First-principles data

MoW3S8 (space group Imm2) by PET-MAD-S 1.6+D3(BJ) (machine-learned potential) → volume 17.9 Å³ per atom
LaBiAl2O6 (space group I-42m), -1% uniaxial strain along [001] by SevenNet-0 (machine-learned potential) → volume 11.0 Å³ per atom
Pt6FeMn (space group P4/mmm) by PBE → volume 15.0 Å³ per atom
In2YN3 (space group P-3m1) by PBE → volume 13.6 Å³ per atom
Al2Ti4CN (space group P-3m1) by PBE → volume 13.6 Å³ per atom
cubic sodium sulfide, +0.8% biaxial strain in the (001) plane by RPBE → volume 25.5 Å³ per atom [experiment: unstrained Na2S (Fm-3m): volume = 23.39 Å³/atom (diffraction)]
Al2AsSb (space group F-43m) by PBEsol → volume 26.0 Å³ per atom
NaCl-type lanthanum nitride by r2SCAN → volume 18.6 Å³ per atom [experiment: volume = 18.50 Å³/atom (diffraction)]
potassium chloride (KCl) by PBE → volume 32.4 Å³ per atom [experiment: volume = 31.08 Å³/atom (298 K, diffraction)]
NiCo4Fe5 (space group P4/mmm) by PBE → volume 11.5 Å³ per atom
Fe2Zr5B2C5 (space group Cmmm) by PBE → volume 12.0 Å³ per atom
MoWS2Se2 (space group P-6m2), +0.5% uniaxial strain along [1-100] by GFN1-xTB (tight binding) (remark: doubtful: it relaxed to a cell whose proportions differ from the given one's by over 8%) → volume 18.2 Å³ per atom
ZrTiGe2 (space group Amm2) by PET-MAD-S 1.6 (machine-learned potential) → volume 17.5 Å³ per atom
NbTi3 (space group Imm2), -3% biaxial strain in the (100) plane by PBE → volume 16.9 Å³ per atom
NiPt3GeSi3 (space group Pm), -2% uniaxial strain along [100] by PBEsol → volume 14.4 Å³ per atom
Sc2AlLaO6 (space group P3m1) by PBE → volume 12.0 Å³ per atom
Mn2PdAu (space group Fm-3m) by r2SCAN+rVV10 (remark: not the ground state) → volume 15.6 Å³ per atom
AuInTe2 (space group P-6m2), at 0.5 GPa by LDA → volume 32.3 Å³ per atom
AlCo8Mn4Si3 (space group R-3m) by PBE → volume 11.2 Å³ per atom
InGa3N4 (space group Amm2), -1.5% biaxial strain in the (010) plane by GFN1-xTB (tight binding) → volume 13.6 Å³ per atom
Ruddlesden–Popper bilayer strontium ruthenate (space group I4/mmm), -1.5% uniaxial strain along [110] by PBE → volume 13.4 Å³ per atom [experiment: unstrained Sr3Ru2O7 (I4/mmm): volume = 12.96 Å³/atom (diffraction)]
HfTi2PbO6 (space group R32) by PBE → volume 12.1 Å³ per atom
ZnCu2Zr3 (space group Fd-3m), at 9 GPa by rSCAN → volume 16.2 Å³ per atom
Al2PSb (space group R3m), -1.5% biaxial strain in the (10-10) plane by PET-OMAD-S (machine-learned potential) → volume 24.0 Å³ per atom
Cu4Ni2Co (space group Imm2), +0.75% uniaxial strain along [010] by MACE-MPA-0 (machine-learned potential) → volume 11.5 Å³ per atom
Al2GaInN4 (space group P-42m), +1.6% uniaxial strain along [001] by PET-OMat-S (machine-learned potential) → volume 12.2 Å³ per atom
MoRuHfN3 (space group I4mm), at 8 GPa by PBEsol → volume 10.3 Å³ per atom
WZrC (space group P3m1), -1.5% biaxial strain in the (11-20) plane by PBE → volume 14.2 Å³ per atom
WCrN2 (space group P-3m1), +1% uniaxial strain along [0001] by PBE (remark: doubtful) → volume 9.3 Å³ per atom
NbV2N3 (space group P-6m2) by PBE → volume 9.5 Å³ per atom
Ga6Al2TeSe7 (space group P3m1), at 8 GPa by PBE+D3(BJ) → volume 21.6 Å³ per atom
cotunnite (PbCl2) (space group Pnma), -1.6% uniaxial strain along [100] by PBEsol → volume 25.4 Å³ per atom [experiment: unstrained PbCl2 (Pnma): volume = 25.91 Å³/atom (diffraction)]